{"formula": "Ca2Cu2P2H", "sg": "P-6m2", "xc": "DFT (r2SCAN)", "volume [Å³/atom]": 15.9}
{"formula": "Na3SbSeS3", "sg": "R3m", "xc": "DFT (r2SCAN)", "volume [Å³/atom]": 24.0}
{"formula": "RbTaO3", "sg": "R3m", "xc": "hybrid DFT (HSE06)", "volume [Å³/atom]": 13.2, "experiment": "RbTaO3 (C2/m): volume 16.53 Å³/atom (diffraction)"}
{"formula": "RaB2S4", "sg": "C2/c", "xc": "r²SCAN+rVV10", "volume [Å³/atom]": 21.4}
{"formula": "La2ThIn", "sg": "P4/mmm", "xc": "DFT (r2SCAN)", "volume [Å³/atom]": 31.7}
{"formula": "AcAu", "sg": "Cmcm", "xc": "DFT (r2SCAN)", "volume [Å³/atom]": 30.6}
{"formula": "SrTl2Bi", "sg": "P4mm", "xc": "DFT (r2SCAN)", "volume [Å³/atom]": 32.9}
{"formula": "sodium hexabromoplatinate(IV) (Na2PtBr6)", "sg": "P2_1/c", "xc": "r²SCAN+rVV10", "volume [Å³/atom]": 26.6}
{"formula": "HfGeTe4", "sg": "Cmc2_1", "xc": "HSE06+D3", "volume [Å³/atom]": 27.1, "experiment": "volume 29.03 Å³/atom (290 K, diffraction)"}
{"formula": "AgVF6", "sg": "R-3", "xc": "r²SCAN+rVV10", "volume [Å³/atom]": 11.8}
{"formula": "Cs2SnBiAs", "sg": "Pbam", "xc": "DFT (r2SCAN)", "volume [Å³/atom]": 45.7}
{"formula": "Sc4Pb2C", "sg": "I4/mmm", "xc": "DFT (r2SCAN)", "volume [Å³/atom]": 21.7}